First-principles data

monoclinic Al$_4$O$_8$Si in C2/m, no. 12, neutral interstitial oxygen, 26-atom cell by GGA-PBE -> calculated largest gap near E$_F$ 3.937 eV, calculated E$_{gap}$ (HOMO-LUMO) 3.937 eV [experiment: undoped Al4O8Si (mullite, Pbam): band gap 7.7 eV (single crystal, 2:1-mullite)]
GeBiSbTe4 in R3m, two-dimensional crystal, 2-layer-thick film by vdW-DF (remark: doubtful) -> electron affinity χ 5.15 eV
tetragonal Fe$_5$Pd$_3$Rh$_2$ in P4/mmm, no. 123 by GGA-PBEsol -> magnetic moment 1.68 μB/atom
monoclinic Ge$_2$NOP(010) slab in Cc, no. 9, 6.2 Å film by HSE06@PBE -> calculated min. direct gap 2.273 eV
TaMoCuAl5 in P4/mmm, Sn_Al (next to 6 Al, 2 Cu, 2 Mo and 2 Ta), substitution level 1/20 by revTPSS (remark: doubtful: it includes the strain energy of another functional's geometry) -> substitutional energy 0.27 eV
monoclinic Ga$_3$N$_8$V$_3$ in Pm, no. 6 by GGA-PBEsol -> calculated largest gap near E$_F$ 0.622 eV, calculated E$_{gap}$ (HOMO-LUMO) 0.622 eV
Ni9Al2Ge in P-3m1 by GGA-PBEsol -> magnetic moment 0.12 μB/atom
xenotime yttrium(III) phosphate by GGA-PBEsol -> volume per atom 11.9 Å³/atom [experiment: volume 11.87 Å³/atom (diffraction)]
tetragonal rutile tin(IV) oxide(100) slab, 9.7 Å film by HSE06@PBE -> calculated E$_{gap}$ 2.92 eV [experiment: bulk SnO2 (rutile, P42/mnm): band gap 3.54 eV (298 K, direct)]
tetragonal AgCl$_2$Na in P4/mmm, no. 123, chlorine-site selenium (next to 4 Ag and 2 Na), 1 in 16 by GGA-PBE (remark: doubtful: it includes the strain energy of another functional's geometry) -> substitutional energy 1.73 eV
trigonal S$_4$SnTi in P$\bar{3}$m1, no. 164, titanium-site scandium, 1 in 4 by PBE+D3(BJ) -> length of lattice vector a 3.570 Å, unit-cell parameter c 11.11 Å, mean dopant–neighbour distance over the 6 closest atoms 2.548 Å, relative change in mean atomic volume 0.035 %
spinel cadmium thiochromite in Fd$\bar{3}$m, no. 227 by AM05 -> calculated largest gap near E$_F$ 0.313 eV, calculated E$_{gap}$ (HOMO-LUMO) 0.313 eV [experiment: optical gap 1.6 eV (spinel, 298 K)]
monoclinic C$_4$GeSi$_5$ in Cm, no. 8 by GGA-PBE -> length of lattice vector a 5.595 Å, b 16.56 Å, unit-cell parameter c 3.160 Å
tetragonal CNZr$_2$ in P4/mmm, no. 123 by DFT-LDA (remark: doubtful: it includes the strain energy of another functional's geometry) -> ΔH$_{mix}$ relative to ZrN (Fm$\bar{3}$m) and ZrC (Fm$\bar{3}$m) -43.97 meV per atom
orthorhombic BrSbSr(100) slab in Fdd2, no. 43, 6.2 Å film by GGA-PBEsol (remark: doubtful: the cells may differ in a second way, such as a distortion that only some of them made, so their differences needn't come from the stated change) -> surface energy σ -0.29 J m⁻²
rock-salt scandium(III) nitride(001) slab, 9.0 Å film by HSE -> electron affinity χ 3.01 eV
rhombohedral BPTa$_2$ in R$\bar{3}$m, no. 166 by SevenNet-l3i5 (machine-learned potential) (remark: without LO-TO splitting) -> highest-frequency Γ mode without LO–TO splitting 577 cm⁻¹
monoclinic MnNiP$_2$S$_6$ in C2, no. 5, neutral sulfur vacancy defect (site 2 of 3), 30-atom cell by rev-vdW-DF2 -> largest displacement of a host atom 0.328 Å
rhombohedral MgO$_2$Zn in R$\bar{3}$m, no. 166, neutral fluorine interstitial, 28-atom cell by r²SCAN+D4 -> net spin magnetic moment per cell 1 μB, largest local spin magnetic moment μ$_{spin}$ 0.449 μB
trigonal C$_2$GaNb(11$\bar{2}$0) slab in P$\bar{3}$m1, no. 164, 7.0 Å film by GGA-PBEsol -> average distance from each atom to its closest neighbor 2.004 Å, slab thickness d between the centres of the outermost atoms 5.380 Å, minimum interatomic distance 1.963 Å
tetragonal N$_2$ScY(110) slab in P4/mmm, no. 123, 4.7 Å film by PW91 -> electron affinity χ 2.43 eV
Co2Ni3Cu2 in R3m, (11-20) surface, 5.0 Å film by GGA-PBE -> average distance from each atom to its closest neighbor 2.404 Å, slab thickness d between the centres of the outermost atoms 3.732 Å, minimum interatomic distance 2.357 Å
ferroelectric LiTaO3 in R3c by PBE0@PBE -> calculated E$_{gap}$ 6.27 eV [experiment: band gap 4.7 eV]
tetragonal GeSeTh in I4/mmm, no. 139, neutral antisite germanium on the selenium sublattice, 30-atom cell, from the pure elements by r²SCAN -> formation energy 3.33 eV